DFT results

crystal & space group & case & theory & remark & result & lab value \\
\hline
CaCu$_{3}$O$_{4}$ & Pm$\bar{3}$n & - & DFT (r2SCAN) & - & computed direct gap E$_{g}$^dir 0.58 eV & - \\
Cs$_{3}$Pd$_{6}$Se$_{8}$ & Amm2 & - & DFT (r2SCAN) & - & magnetic moment per atom 0.00 μB/atom & - \\
strontium gallium tantalate (Sr$_{2}$GaTaO$_{6}$) & I4/m & (103) face & DFT (r2SCAN) & - & surface energy 1.39 J m⁻² & - \\
Pt$_{4}$Pb & P4/m & - & DFT (PBEsol) & - & density 19.90 g/cm³; decomposition energy ΔE$_{d}$ (compound minus competing phases) 63 meV/atom; D(E$_{F}$) 1.13 per eV per atom & - \\
CuPN$_{2}$ & I$\bar{4}$2d & Si$_{P}$ center & r2SCAN+rVV10, against HSE06's band edges & - & depth of the impurity acceptor level above the top of the valence band 0.60 eV; distance of the deepest charge transition level from the closer band edge 0.60 eV & - \\
Mn$_{2}$Ni$_{3}$Ga(0001) slab & P6$_{3}$/mmc & - & DFT (r2SCAN) & - & surface energy 1.90 J m⁻² & - \\
Mo$_{2}$N$_{3}$ & P6$_{3}$/mcm & - & DFT (r2SCAN) & - & atomic volume 10.0 Å³ per atom & - \\
LaBiO4 & P2/c & (11-1) surface & DFT (r2SCAN) & - & surface energy 0.70 J m⁻² & - \\
rubidium metasilicate (Rb$_{2}$SiO$_{3}$) & Cmce & He$_{i}$ center & DFT (r2SCAN) & in a cell of 24 atoms & He binding energy (one added atom) -0.30 eV; excess volume of the cell with one added He atom over the pristine cell 23.6 Å^3 & - \\
SrCa$_{2}$AlO$_{4}$F & I4/mcm & site: Sr & PBEsol, at the ground state's structure & - & estimated depth of the Ce³⁺ 5d level below the conduction band edge 0.38 eV & - \\
B3AsP2 & Cmc21 & - & DFT (r2SCAN) & - & formation energy per atom -0.34 eV/atom & - \\
LiCaLaWO$_{6}$ & P2$_{1}$ & - & DFT (r2SCAN) & - & formation energy per atom -2.98 eV/atom & - \\
IrNb$_{3}$Mo$_{2}$Te$_{8}$ & Cm & - & r2SCAN+rVV10 & - & magnetic moment per atom 0.01 μB/atom & - \\
beta′-molybdenum trioxide & - & - & hybrid DFT (HSE06) & - & computed direct gap E$_{g}$^dir 2.83 eV; computed band gap including spin-orbit coupling 2.82 eV & MoO3 (Pnma): band gap 2.9 eV (crystalline); MoO3 (orthorhombic alpha-MoO3, Pnma): smallest direct gap 3.2 eV (nanostructure, diffuse reflectance spectroscopy) \\
Gd$_{8}$MnTa$_{7}$O$_{32}$ & C2 & - & DFT (r2SCAN) & - & atomic volume 12.5 Å³ per atom & - \\
cesium tin chloride (CsSnCl$_{3}$) & Pna2$_{1}$ & - & r2SCAN+rVV10 & - & magnetic moment per atom 0.00 μB/atom & - \\